Computed values

Calculations on MgAu₄CuAl₂(10-10) surface (space group R-3m) (5.1-Å-thick slab) with HSE12 (remark: doubtful: the cells may differ in a second way, such as a distortion that only some of them made, so their differences needn't come from the stated change) yield a work function of 4.4 eV.
Calculations on 2H-Ag with DFT (r2SCAN) yield a lattice constant a of 2.910 Å, a lattice constant c of 4.737 Å, a density of 10.31 g/cm³, a mean distance to the nearest neighbour of 2.904 Å and a mean distance from Ag to its 12 nearest neighbours of 2.907 Å. In experiments on it, a = 2.93, c = 4.79 Å (diffraction). In experiments on Ag (cubic close-packed, Fm-3m), the density is 10.5 g/cm³.